Computed values

| Formula | Symmetry | System | Method | Result | experiment |
|---|---|---|---|---|---|
| ordered In2.5Ga0.5N2As | P1 | arsenic-site phosphorus (PAs) (next to 1 Ga and 3 In), 1 in 4 | r²SCAN | lattice constant a 3.706 Å; lattice constant b 6.100 Å; lattice constant c 9.900 Å; mean distance from the doped site to its 4 nearest neighbours 2.439 Å; change in volume per atom -0.908 % | - |
| AlGaMgSe2Te2 | P1 | selenium-site bismuth (BiSe) (site 1 of 2), 1 in 10 | vdW-DF2 | net spin moment of the cell 1 μB; largest spin moment on one atom 0.312 μB | - |
| ordered Cd0.5Zn0.5Se | C2 | neutral zinc interstitial (Zn_i), 36-atom cell | HSE06 | theoretical widest gap near the Fermi level 0.704 eV; theoretical gap between filled and empty levels 0.327 eV | undoped Cd0.5Zn0.5Se (alloy, F-43m): band gap = 2.1 eV (experimental value quoted from Adachi's 2009 compilation) |
| Rh2MgSi | P4/mmm | neutral magnesium vacancy defect (VMg), 32-atom cell | r²SCAN | density of states within about 0.4 eV of the Fermi level 0.299 states/eV per atom | - |